TlMn2Br6 (P-31m) was studied in r2SCAN+U+rVV10, where its mean Bader charge (Tl) equals 0.91 e, its mean Bader charge (Mn) equals 1.36 e and its mean Bader charge (Br) equals -0.61 e. Within r2SCAN, SrLaMg (I4mm) is found to have a field gradient Vzz (Sr) of -2.45 ×10²¹ V/m², a field gradient's asymmetry (Sr) of 0.00, a quadrupole coupling size (Sr) of 18.1 MHz, a highest NQR line (Sr) of 3.01 MHz, a field gradient Vzz (La) of -0.92 ×10²¹ V/m² and a field gradient's asymmetry (La) of 0.00. Within r2SCAN, CaCu4Ag8 (I4/mmm) is found to have a plasma frequency of 6.70 eV, a rms Fermi velocity of 9.72 ×10⁵ m/s, a resistivity times mean free path of 11.0 ×10⁻¹⁶ Ω m², a lowest plasma frequency of 6.40 eV, a highest plasma frequency of 6.84 eV and a resistivity times mean free path along best axis of 10.9 ×10⁻¹⁶ Ω m². SnSb2Te4 (Cmcm) was studied in r2SCAN+rVV10, where its electrons per atom (filled shells, Te 5s) equals 1.8, its band centre from the Fermi level (filled shells, Te 5s) equals -11.15 eV, its electrons per atom (filled shells, Te 5p) equals 4.3 and its band centre from the Fermi level (filled shells, Te 5p) equals -2.61 eV. ScHf5Zr2 (Fmm2) was studied in r2SCAN, where its absorption of a small sphere in water (400 to 700 nm) equals 12 μm²/μm³ and its absorption of a small sphere in water (700 to 1350 nm) equals 4.7 μm²/μm³. ZrNi2Al5 (I4/mmm) was studied in r2SCAN, where its interband ε2 (0.5 eV) equals 32, its interband ε2 (0.75 eV) equals 32, its interband ε2 (1 eV) equals 30, its interband ε2 (1.25 eV) equals 26, its interband ε2 (1.5 eV) equals 22 and its interband ε2 (2 eV) equals 19. Within r2SCAN, La8Rh5Au (I-4) is found to have a bulk modulus of 59 GPa. Within HSE06, KNaAuSb (Amm2) is found to have a calculated least direct gap of 1.12 eV, a calculated band gap with spin-orbit coupling of 0.83 eV and a calculated least direct gap with spin-orbit coupling of 1.04 eV. Within r2SCAN, MgNb4Rh5 (P4/mmm) is found to have a resistivity times mean free path along worst axis of 9.91 ×10⁻¹⁶ Ω m². Within r2SCAN, FrPtIO6 (P312) is found to have a mean Bader basin volume (Fr) of 42.1 Å³, a mean Bader basin volume (Pt) of 12.9 Å³, a mean Bader basin volume (I) of 9.1 Å³ and a mean Bader basin volume (O) of 15.1 Å³. K3La3PaS8 (R-3m) was studied in r2SCAN+rVV10 shifted to the HSE06 gap, where its calculated onset above band gap equals 0.20 eV, its onset of direct absorption at 10 per μm equals 4.61 eV, its direct absorption at 589 nm equals 1.2 per μm and its efficiency of an ideal solar cell 0.5 μm thick by direct absorption equals 16.3 %. MgCoP2O7 (C2) was studied in r2SCAN+U, where its electrons per atom (filled shells, Co 3d) equals 7.2, its band centre from the valence band top (filled shells, Co 3d) equals -2.33 eV, its electrons per atom (filled shells, P 3p) equals 1.1, its band centre from the valence band top (filled shells, P 3p) equals -6.06 eV, its electrons per atom (filled shells, O 2p) equals 5.1 and its band centre from the valence band top (filled shells, O 2p) equals -3.51 eV. Within r2SCAN, Mg2CdOsO6 (R3) is found to have a states at Fermi level with spin-orbit coupling of 0.32 per eV per atom. Experimentally, TbTaO4 (C2/c) has a band gap of 4.0 eV (optical transmittance). TbTaO4 (P2/c) was studied in GW (G₀W₀@r2SCAN) (remark: 4f levels left out), where its calculated least direct gap equals 6.73 eV, its quasiparticle weight at valence top equals 0.78, its quasiparticle weight at conduction bottom equals 0.82, its calculated band gap with spin-orbit coupling equals 6.24 eV and its calculated least direct gap with spin-orbit coupling equals 6.68 eV. C9H12ClN (P-1) was studied in r2SCAN+rVV10, where its energy above hull equals 194 meV/atom, its cohesive energy equals 4.60 eV/atom and its density equals 1.29 g/cm³. K2Zn2(SO4)3 langbeinite was studied in r2SCAN, where its formation energy equals -1.75 eV/atom.